Q: What does DFT-PBEsol give for monoclinic Cu₂MnSc₈ (C2/m)?
A: The mean bond length between the Mn site and its 8 nearest neighbours is 2.688 Å.

Task: estimate the optB88-vdW result for monoclinic Ba₂O₈Os₃ (C2/m).
Answer: DOS within ~0.4 eV of EF 0.598 states/eV per atom

Task: estimate the WC result for tetragonal AgGe₂Ti (P4/nmm).
Answer: DOS within ~0.2 eV of EF 0.508 states/eV per atom

Experimentally, unstrained LuTaO4 (P2/c) has a volume of 11.92 Å³/atom (diffraction).
Q: What does DFT-r2SCAN give for orthorhombic lutetium orthotantalate (Cmc2₁) (+2% uniaxial strain parallel to [001])?
A: The cell volume per atom is 13.2 Å³/atom.